Compound	Symmetry	System	Method	Atomic volume [Å³ per atom]	observed
C6SiSn5	Cm, monoclinic	-	r²SCAN	15.4	-
CaGe2Zn2	I4/mmm, tetragonal	-	HSE06	19.6	volume 19.23 Å³/atom (diffraction)
La2LuO6Sc	P-6m2, hexagonal	-	r2SCAN+D3(BJ)-ATM	19.2	-
PbSSe4Zn4	R3m, rhombohedral	-	r2SCAN+rVV10	24.2	-
ordered Zn0.5Cd0.5AlCl4	P1, triclinic	-	r2SCAN+D3(BJ)	26.2	-
ordered In0.6Al0.4Sb0.4As0.6	R3m, rhombohedral	-1% uniaxial strain along [1-100]	PET-MAD-S 1.6 (machine-learned potential)	28.6	-
GaHfNi2	Immm, orthorhombic	-	BEEF-vdW	14.2	GaHfNi2 (Fm-3m): volume 13.81 Å³/atom (diffraction)
BaNb2O6 (barium metaniobate)	C2/m, monoclinic	-	HSE06	15.6	BaNb2O6 (P21/c): volume 13.86 Å³/atom (diffraction)
CoNi5	Cmmm, orthorhombic	-	r2SCAN+rVV10	10.4	-
full-Heusler MnRh2Sb	Fm-3m	-	optB86b-vdW	15.4	-
ordered MgSi0.5Ge0.5O3	C2/m, monoclinic	-	rigid-ion Morse (force field)	9.0	-
Ru3W	Pm-3m, cubic	-	CHGNet 0.3.0 (machine-learned potential)	14.4	-
VCrIr3Co3	P-6m2	-	PBEsol	12.1	-
AgBaS2TeY	Cmcm, orthorhombic	-	PBEsol	27.5	-
Sn2ZnO3	C2/m	-	BEEF-vdW	18.1	-
LaO2	Immm, orthorhombic	-	optB88-vdW	16.8	-
NbNiSn	F-43m, cubic	at 4.5 GPa	HSE12s	17.0	-
ordered Al1.5Ga0.5S1.5Se1.5	R3, rhombohedral	-	HSE12s	18.7	-
MgTe	C2/m	-	rVV10	33.4	MgTe (P63mc): volume 33.00 Å³/atom (diffraction)
Si6C3SnGe2	Fmm2	-	HSE06	17.0	-
ScHfCu2	I4/mmm	-	PET-OMat-S (machine-learned potential)	17.0	-
FePTe	P21/c	-	PBE0	16.2	-
LaMnO6Sb	P312, trigonal	-	B1WC	12.9	-
LaPtSi	Fdd2, orthorhombic	-	MACE-MPA-0 (machine-learned potential)	22.6	-